According to EAM (force field), TiCo2Al2 (space group R3m, #160) (remark: doubtful: it relaxed to a cell whose proportions differ from the given one's by over 8%) has an atomic volume of 14.6 Å³ per atom.

At the DFT-r2SCAN level, Ta4FeZn (space group P4/mcc, #124) shows an atomic volume of 16.2 Å³ per atom.

At the vdW-DF level, MoCl4 (space group C2/m, #12) shows an atomic volume of 25.4 Å³ per atom.

At the rev-vdW-DF2 level, TiZrSeO5 (space group Pm, #6) shows an atomic volume of 12.8 Å³ per atom.

According to r2SCAN+rVV10, Ti3Pt2NiSi3 (space group Imm2) has an atomic volume of 15.9 Å³ per atom.

According to DFT-PBEsol, Ti4N4SO (space group Cm, #8) has an atomic volume of 16.6 Å³ per atom.

At the DFT-r2SCAN level, monoclinic wolframite-type CuWO4 (remark: not the ground state) shows an atomic volume of 10.9 Å³ per atom. As measured, CuWO4 (P-1) has a volume of 11.10 Å³/atom (diffraction).

At the SevenNet-l3i5 (machine-learned potential) level, HfNiGe (space group F-43m, #216) shows an atomic volume of 17.0 Å³ per atom.